crystal  space group  case  lab value  method  remark  top optical phonon [cm-1]
NaH₂N  P-42₁m  -1.5% equibiaxial strain in (001)  unstrained NaH2N (Fddd): highest zone-centre phonon 3258 cm⁻¹ (powder, 295 K, Raman spectroscopy)  LDA  without LO-TO splitting  3213
AlBP2  R3m  +2% uniaxial strain along [0001], other dimensions held  -  PET-OMat-S (machine-learned potential)  without LO-TO splitting  674